{"compound": "RhSn2", "space_group": "Fm-3m", "method": "vdW-DF3-opt2", "lowest optical phonon frequency at Γ (imaginary shown as negative) [1/cm]": 139.6}
{"compound": "Na3ScCl6", "space_group": "R3", "method": "HSE06", "remark": "doubtful", "electron effective mass [m_e]": 5.75}
{"compound": "Mo3TiSe2Te6", "space_group": "P3m1", "method": "vdW-DF2", "V/N [Å3/atom]": 28.5}
{"compound": "NbMnCoPt", "space_group": "Pmmm", "method": "r²SCAN", "calculated VBM–CBM gap [eV]": 0.00}
{"compound": "Al12NbHf3", "space_group": "Im-3m", "method": "SevenNet-0 (machine-learned potential)", "bulk modulus K [GPa]": 109}
{"compound": "C14H10N4O4", "space_group": "P-1", "system": "at 0.5 GPa", "method": "r²SCAN+rVV10", "V/N [Å3/atom]": 9.6, "measured": "C14H10N4O4 (P-1) at ambient pressure: volume 10.53 Å³/atom (298 K, diffraction)"}
{"compound": "In2Au2Co", "space_group": "P3m1", "method": "HSEsol", "D(E) averaged from about 0.2 eV below to about 0.2 eV above EF [states/eV per atom]": 0.250, "spin polarisation in the vicinity of the Fermi level [%]": -12.34, "highest spin moment of any atom [μB]": 2.023}
{"compound": "NiRu2FeLa2", "space_group": "C2/m", "method": "PBEsol", "D(E) averaged from about 0.2 eV below to about 0.2 eV above EF [states/eV per atom]": 1.025, "spin polarisation in the vicinity of the Fermi level [%]": -23.96, "highest spin moment of any atom [μB]": 2.289}
{"compound": "B2 PdAl", "space_group": "Pm-3m", "system": "+0.5% uniaxial strain along [111]", "method": "PBEsol", "V/N [Å3/atom]": 14.2}
{"compound": "La4TaAs2Te", "space_group": "P2/m", "method": "r²SCAN", "mean bond length between the Ta site and its 6 nearest neighbours [angstrom]": 3.113}
{"compound": "greenockite (cadmium sulfide)", "system": "(10-10) biaxial strain, ε = +1%", "method": "rSCAN", "harmonic average of the effective mass of holes over crystal directions [m_e]": 0.392, "measured": "unstrained CdS (P63mc): hole mass 0.8 m_e (density-of-states)"}
{"compound": "W5Ta4Ti", "space_group": "P4/mmm", "method": "EAM (force field)", "remark": "without LO-TO splitting", "highest-frequency Γ mode without LO–TO splitting [1/cm]": 249}